Computed values

[r²SCAN] orthorhombic Zn8N4H3F in C222: ΔEf = -0.16 eV atom⁻¹
[r²SCAN] La2ZnO4 in C2/m: ΔEf = -3.05 eV atom⁻¹
[PBEsol] CuGeP2 in I-42d: ΔEf = -0.06 eV atom⁻¹
[PET-OMat-S+D3(BJ) (machine-learned potential)] tetragonal Al10As8BiP in P-4: ΔEf = -0.35 eV atom⁻¹
[PBEsol] orthorhombic Cu2O3 in Fdd2: ΔEf = -0.45 eV atom⁻¹
[r²SCAN] La3GaAl4O12 in Cm: ΔEf = -3.25 eV atom⁻¹
[r²SCAN] monoclinic Sn4PbHgSe6 in C2/m: ΔEf = -0.39 eV atom⁻¹
[WC] orthorhombic SrCaSe3S in Aem2 (remark: doubtful: it includes the strain energy of another functional's geometry): ΔEf = -1.36 eV atom⁻¹
[LDA] monoclinic MgZnGeSiO6 in Cc (remark: doubtful: it includes the strain energy of another functional's geometry): ΔEf = -2.47 eV atom⁻¹
[SOGGA] SnHgS2 in P-3m1 (remark: doubtful: it includes the strain energy of another functional's geometry): ΔEf = -0.26 eV atom⁻¹
[PET-OMat-S (machine-learned potential)] CoNi in Pnma: ΔEf = -0.01 eV atom⁻¹
[r²SCAN] monoclinic RuCu5 in C2/m: ΔEf = 0.13 eV atom⁻¹
[mBEEF] Ga2GeS in I-42d: ΔEf = -0.31 eV atom⁻¹
[r²SCAN+rVV10+SOC] orthorhombic In2Ga3PAs4 in Imm2 (remark: doubtful: it includes the strain energy of another functional's geometry): ΔEf = -0.39 eV atom⁻¹
[r²SCAN] tetragonal HoAsO4 in I41/amd (remark: doubtful: it includes the strain energy of another functional's geometry): ΔEf = -2.54 eV atom⁻¹
[SevenNet-0 (machine-learned potential)] Ti3MoPt in Cmcm: ΔEf = -0.64 eV atom⁻¹
[PBEsol] orthorhombic CsBr3 in Pnma: ΔEf = -1.15 eV atom⁻¹ [measured: formation enthalpy = -432.6 kJ/mol (298.15 K, National Bureau of Standards evaluation of measurements)]
[r²SCAN+rVV10] triclinic Sr4Ni4SbAs3N2 in P1 (remark: doubtful: it includes the strain energy of another functional's geometry): ΔEf = -0.76 eV atom⁻¹
[rVV10] monoclinic Hf2TaS5Te in Cm, isolated sheet, 1 ML: ΔEf = -1.24 eV atom⁻¹
[PBEsol] tetragonal Hf2CN in P4/nmm: ΔEf = -1.49 eV atom⁻¹
[r²SCAN+D3(BJ)-ATM] monoclinic BaTiO3 in C2/c: ΔEf = -3.32 eV atom⁻¹ [measured: BaTiO3 (P4mm): formation enthalpy = -1660 kJ/mol (298 K, Barin's thermochemical tables)]
[r²SCAN] Ga2NP in Pmc21: ΔEf = -0.40 eV atom⁻¹
[PET-MAD-S 1.6 (machine-learned potential)] Sc8TeS3 in I4mm: ΔEf = -1.19 eV atom⁻¹
[PBEsol] Ti3VRu8Ni4 in I4/mmm: ΔEf = -0.27 eV atom⁻¹